KAg3TiSe4 (P-43m, no. 215) | HSE06 | theoretical minimum direct band gap: 2.710 eV | hole effective mass (harmonic mean over directions): 0.645 m0
zinc-blende AgBr | r2SCANh | theoretical VBM–CBM gap: 2.25 eV [experiment: AgBr (Fm-3m): band gap = 2.5 eV (powder, UV-vis diffuse reflectance)]
Y2Ni2Si (Immm, no. 71) | PBEsol | ΔEf: -0.69 eV per atom
Cu2InGaS4 (I-4, no. 82), uniaxially strained by -0.75% along [110] | LDA | theoretical minimum direct band gap: 0.328 eV